First-principles data

PBE+D3(BJ) predicts that KF in Fm-3m has a static dielectric constant of 6. As measured, KF (Fm-3m) has a static permittivity of 5.5 (table mostly at 300 K).

TPSS gives ilmenite-type MgSnO3 in R-3, no. 148 (remark: doubtful: it includes the strain energy of another functional's geometry) a ΔEf of -2.2 eV atom⁻¹.

PBEsol gives Hf2Mo2CN3 in R-3m, no. 166 a ΔEf of -0.9 eV atom⁻¹.

PBE+D3(BJ) gives InGa3Te2Se2 in P3m1, no. 156 (biaxially strained by -2.4% in the (0001) plane, cell otherwise fixed) a strain energy of 10.53 meV/atom and a mean in-plane stress (negative in compression) of -2.515 GPa.

PBEsol gives HfNbCl6 in Fm-3m (remark: doubtful) an average volume per atom of 29 Å³ per atom.

SevenNet-0 (machine-learned potential) predicts that Ba2ZrNbO6 in P4/mmm, no. 123 has a c44 of 64.66 GPa.

GFN1-xTB (tight binding) predicts that SnGeSi6 in Amm2 (-1.6% uniaxial strain along [010]) has an average volume per atom of 23 Å³ per atom.

vdW-DF2 predicts that a sheet of GeSb2Se4 (remark: doubtful) has an E_vac − EF of 6.2 eV.

LDA+SOC gives KSb2 in Fd-3m a calculated VBM–CBM gap of 0.0 eV.

r²SCAN predicts that TaW4Ru3 in Cmmm, no. 65 (at the lattice parameters of TaW4Mo3) has an average DOS within approximately ±0.2 eV of the Fermi level of 1.159 states/eV per atom.

r²SCAN gives TiNb3Ru6Al2 in P-3m1, no. 164 a lattice parameter a of 4.363 Å, a lattice parameter c of 10.74 Å, a crystal density of 9.257 g/cm³ and a ⟨dNN⟩ of 2.662 Å.

r²SCAN gives Cs2SiF6 in Fm-3m, no. 225 (at the lattice parameters of Tl2SiF6) (remark: without LO-TO splitting) a highest-frequency Γ mode without LO–TO splitting of 732 cm-1. In the lab, unstrained Cs2SiF6 (Fm-3m) shows a highest zone-centre phonon of 723 cm⁻¹ (powder, infrared absorption in Nujol mull).

HSE06@PBE predicts that GaAl2PAs2 in P3m1, no. 156 (P = 6 GPa) has a calculated VBM–CBM gap of 1.8 eV.

PBEsol gives YAlO3 in Cm, no. 8 a mean first-shell distance ⟨R⟩ for the Y site of 2.246 Å.

PBEsol gives CsNaH2O2 in Pm, no. 6 (remark: doubtful) a lattice parameter c of 5.999 Å and a lattice parameter β (conventional cell) of 108.2 deg.

r²SCAN predicts that ZrVSi2 in Pmn21 (+3.6% shear strain between [001] and [010]) has an average DOS within approximately ±0.2 eV of the Fermi level of 0.577 states/eV per atom.

PBE predicts that a 2D form of InSbS3 has an average in-plane Young's modulus of the sheet of 20.73 N/m.

EAM (force field) gives Co5Pt2Cu in P3m1, no. 156 a K0 of 187 GPa.

optB88-vdW gives Sn3SiGe4 in P-43m, no. 215 (+2.4% (001) biaxial strain) a calculated VBM–CBM gap of 0.0 eV.

SevenNet-0+D3(BJ) (machine-learned potential) gives zinc blende GaN in F-43m, no. 216 an average volume per atom of 12 Å³ per atom. Measurements on GaN (P63mc) find a volume of 11.52 Å³/atom (diffraction).

revTPSS gives MoC in P6_3/mmc, no. 194 (at the lattice parameters of MoN) (remark: doubtful: the average over energy may be far from the value at the Fermi level itself, and can even change the other way) an average DOS within approximately ±0.4 eV of the Fermi level of 0.336 states/eV per atom.

SevenNet-0 (machine-learned potential) gives CoVTe4 in Cmmm, no. 65 a wavenumber of the lowest-lying optical phonon at the Brillouin zone centre (negative if imaginary) of -34.23 cm-1.

PET-OMat-S (machine-learned potential) predicts that AgCuAl2 in P-6m2, no. 187 has an average volume per atom of 15 Å³ per atom.

PBE predicts that ScCu2GaO4 in P-3m1, no. 164 has a ΔEf of -1.8 eV atom⁻¹.

PBE predicts that SnHfSi2O8 in C2, no. 5 has a me* of 0.93 mₑ.

PET-MAD-S 1.6 (machine-learned potential) predicts that orthorhombic WB has an average volume per atom of 10 Å³ per atom. In experiments on WB (I41/amd), the volume is 10.27 Å³/atom (diffraction).

PBEsol predicts that Na4MnN2S in P4/mmm, no. 123 (P = 1.5 GPa) has an average volume per atom of 15 Å³ per atom.

r²SCAN predicts that Lu8Te in P-62m has a lattice parameter a of 8.949 Å, a lattice parameter c of 3.690 Å, a crystal density of 9.911 g/cm³, a ⟨dNN⟩ of 3.208 Å, a minimum first-shell distance around Te of 3.091 Å and a largest Te–ligand distance in the first coordination shell of 3.690 Å. Measurements on Lu8Te (P-62m) find a = 9, c = 3.687 Å (diffraction).

PET-OMat-S (machine-learned potential) gives AgPd3Zn4 in R-3m, no. 166 (P = 2 GPa) an average volume per atom of 15 Å³ per atom.

PBEsol predicts that CaZn2Sb2 in P-3m1, no. 164 (P = 1.5 GPa) has an average volume per atom of 24 Å³ per atom. Experiment gives CaZn2Sb2 (P-3m1) at ambient pressure a volume of 25.50 Å³/atom (diffraction).

revPBE+D3(BJ) gives CdZnTe2 in R3m, no. 160 (shear strain of +3.38% between the [1-100] and [11-20] directions) a me* of 0.08 mₑ.

GFN1-xTB (tight binding) gives Ag4FCl3 in P4/mmm (+0.5% biaxial strain in the (110) plane) an average volume per atom of 20 Å³ per atom.